DFT results

TaNbAsP (Imm2) by PET-OMat-S (machine-learned potential) => volume 16.9 Å³/atom
RuSi (ruthenium monosilicide) (#166) by PW91 => volume 12.7 Å³/atom
EuAl$_{4}$ (#139) by GGA-PBE => volume 21.1 Å³/atom
MgAl$_{2}$H$_{8}$ (magnesium aluminium hydride) (#164) by LDA => volume 11.5 Å³/atom
TiSnS$_{4}$ (#74) by MACE-MPA-0 (machine-learned potential) => volume 22.2 Å³/atom
InAlNSb (R3m) by LDA => volume 20.6 Å³/atom
CsPbI$_{2}$Br (#123) by PBE+D3 => volume 48.0 Å³/atom [expt.: CsPbI2Br (P21/m): volume = 48.16 Å³/atom (295 K, diffraction)]
Cu (Fm-3m) by GGA-PBE => volume 11.8 Å³/atom [expt.: volume = 11.81 Å³/atom (diffraction)]